{"compound": "A-site-ordered perovskite Cu3Fe4O12Sr", "method": "r2SCAN meta-GGA", "V/N [A^3/atom]": 9.7}
{"compound": "ordered Sb2Te1.5Se1.5", "space_group": "Cm, #8", "method": "vdW-DF-cx", "V/N [A^3/atom]": 29.2}
{"compound": "HInLi2O8P2", "space_group": "P2_1, #4", "method": "r2SCAN meta-GGA", "V/N [A^3/atom]": 10.7}
{"compound": "Cu2O5S2Sc2Sr3", "space_group": "I4/mmm, #139", "method": "r2SCANh", "V/N [A^3/atom]": 15.3, "experiment": "volume 15.42 Å³/atom (diffraction)"}
{"compound": "MgS14Si2Y6", "space_group": "P3, #143", "method": "r2SCAN meta-GGA", "V/N [A^3/atom]": 20.8}
{"compound": "rock-salt CaSe", "space_group": "Fm-3m, #225", "method": "r2SCAN meta-GGA", "V/N [A^3/atom]": 26.1}
{"compound": "CoLaO3", "space_group": "C2/c, #15", "method": "r2SCANh", "V/N [A^3/atom]": 11.3, "experiment": "volume 11.11 Å³/atom (diffraction)"}
{"compound": "CsLi2Sb", "space_group": "Fm-3m, #225", "method": "r2SCAN+rVV10", "V/N [A^3/atom]": 27.9}